DFT results

## tetragonal Pb4CCl4 [I4/mmm]
PET-OMAD-S (machine-learned potential) results
elastic stiffness coefficient c44: 1.58 GPa
isotropic Poisson ratio (VRH): 0.455
isotropic aggregate V_P: 2.688 km s⁻¹
polycrystalline transverse sound velocity: 0.772 km s⁻¹
Debye temperature Θ_D from the average sound velocity: 90.41 K

## trigonal Pd3P2S8 [P-3m1], under biaxial strain of -1% in the (0001) plane
PBE+D3(BJ) results
volume: 22.0 Å³/atom
lab value: unstrained Pd3P2S8 (P-3m1): volume = 22.54 Å³/atom (diffraction)